{"formula": "PbBi2S4", "sg": "R-3m, #166", "case": "biaxially strained by -1% in the (0001) plane", "xc": "HSE06", "theoretical minimum direct band gap [eV]": 1.386}
{"formula": "InScAl2N4", "sg": "P3m1, #156", "xc": "evGW0@r2SCAN", "theoretical minimum direct band gap [eV]": 2.846}
{"formula": "N-Nb2O5", "sg": "C2/m", "xc": "r2SCAN+SOC", "theoretical minimum direct band gap [eV]": 2.676, "lab value": "Nb2O5 (orthorhombic, Pbam): band gap 3.5 eV"}
{"formula": "C4H7BrINS2", "sg": "Cc, #9", "case": "ε_[100] = -3%, uniaxial", "xc": "M08-HX", "theoretical minimum direct band gap [eV]": 5.974}
{"formula": "cubic K2GeF6", "xc": "r2SCAN", "theoretical minimum direct band gap [eV]": 7.259}
{"formula": "Y2NbVO8", "sg": "I-4m2, #119", "case": "biaxially strained by +0.5% in the (110) plane", "xc": "HSE06", "theoretical minimum direct band gap [eV]": 5.015, "E(ε) − E(0) [meV/atom]": 0.325, "⟨σ∥⟩ (tension positive) [GPa]": 0.910}
{"formula": "Cs4TaV3N8", "sg": "P-4m2, #115", "xc": "LDA", "theoretical minimum direct band gap [eV]": 0.751}
{"formula": "Ga2Al3AsSb4", "sg": "Cm, #8", "xc": "mBJ", "theoretical minimum direct band gap [eV]": 1.101}
{"formula": "Pb2Cd2HgSe5", "sg": "Cm, #8", "xc": "HSE06", "theoretical minimum direct band gap [eV]": 1.695}
{"formula": "MgLa2HfO6", "sg": "R-3, #148", "case": "using the MgLa2GeO6 cell parameters", "xc": "HSE06", "theoretical minimum direct band gap [eV]": 6.544, "reciprocal of the direction-averaged inverse hole effective mass [m_0]": 1.009}
{"formula": "Sc2ZnSnN4", "sg": "Pm, #6", "xc": "HSE06", "theoretical minimum direct band gap [eV]": 2.104}
{"formula": "Sc3Ga2Al3P8", "sg": "Cmm2, #35", "xc": "PBEsol0", "theoretical minimum direct band gap [eV]": 2.318}
{"formula": "ordered Cd0.4Hg0.6Te", "sg": "R3m, #160", "xc": "HSE06", "remark": "doubtful: differences from other cells or methods may come from unequal k-meshes, smearings or other settings", "theoretical minimum direct band gap [eV]": 0.385}
{"formula": "Te2SeSO8", "sg": "Cm, #8", "case": "ε_[100] = -0.8%, uniaxial", "xc": "DD-r2SCANH", "theoretical minimum direct band gap [eV]": 5.304}
{"formula": "CuBS2", "sg": "P21", "xc": "v2-sregTM", "theoretical minimum direct band gap [eV]": 1.286, "lab value": "CuBS2 (I-42d): band gap 3.61 eV (powder, UV-Vis diffuse reflectance)"}
{"formula": "Mg3Hg2SeTe4", "sg": "R3m, #160", "case": "using the Cd3Hg2SeTe4 cell parameters", "xc": "r2SCAN", "theoretical minimum direct band gap [eV]": 0.697}
{"formula": "NaAgTe", "sg": "Cmme, #67", "xc": "DD-r2SCANH", "theoretical minimum direct band gap [eV]": 3.303}
{"formula": "K2Se5", "sg": "C2/m, #12", "xc": "HLE17", "theoretical minimum direct band gap [eV]": 1.339}
{"formula": "chalcopyrite CdGeAs2", "case": "biaxially strained by +1.5% in the (110) plane", "xc": "LC-ωPBE", "theoretical minimum direct band gap [eV]": 4.529, "lab value": "unstrained CdGeAs2 (I-42d): band gap 0.53 eV"}
{"formula": "ordered Si0.5Ge0.5", "sg": "P-6m2, #187", "case": "biaxially strained by +0.75% in the (10-10) plane", "xc": "GW (G0W0@r2SCAN)", "theoretical minimum direct band gap [eV]": 1.398}
{"formula": "Bi2Ge2S7", "sg": "C2/m, #12", "xc": "MN15", "theoretical minimum direct band gap [eV]": 3.101, "median energy of optical transitions [eV]": 6.334}
{"formula": "SnSe", "case": "freestanding sheet", "xc": "r2SCAN", "remark": "doubtful: it relaxed to a cell whose proportions differ from the given one's by over 8%", "theoretical minimum direct band gap [eV]": 1.664}
{"formula": "InAl4NSb4", "sg": "I-4, #82", "case": "under an applied pressure of 1 GPa", "xc": "HSE06", "theoretical minimum direct band gap [eV]": 1.418, "VRH shear modulus G [GPa]": 37.28, "VRH-averaged elastic modulus E [GPa]": 96.00, "elastic tensor component C11 [GPa]": 116.9, "elastic tensor component C12 [GPa]": 49.77, "elastic tensor component C13 [GPa]": 59.47}
{"formula": "cubic spinel Ge3N4", "case": "under biaxial strain of -2.4% in the (110) plane, other dimensions fixed", "xc": "HSE06", "theoretical minimum direct band gap [eV]": 3.568, "median energy of optical transitions [eV]": 10.35, "E(ε) − E(0) [meV/atom]": 25.32, "⟨σ∥⟩ (tension positive) [GPa]": -17.89}